BN (space group Fmm2, no. 42), ultrathin sheet, 1-layer by GLLB-SC → calculated smallest direct gap 7.881 eV; vs measured: BN (hexagonal layered, P63/mmc): smallest direct gap 6.36 eV (film, 300 K, photocurrent excitation spectroscopy)
Fe2CoNi2 (space group I4/mmm), (110) surface, 3.5 Å film by DFT (PBEsol) → density of states within about 0.2 eV of the Fermi level 1.312 states/eV per atom, spin polarisation near the Fermi level -69.18 %, largest spin moment on one atom 2.834 μB
Gd2O2Se (space group P-3m1, no. 164) by DFT (PBEsol) → volume 17.5 Å³/atom; vs measured: volume 17.81 Å³/atom (diffraction)
rock salt ZrN, As replacing N (AsN), site fraction 1/16 by DFT (PBEsol) → density of states within about 0.4 eV of the Fermi level 0.321 states/eV per atom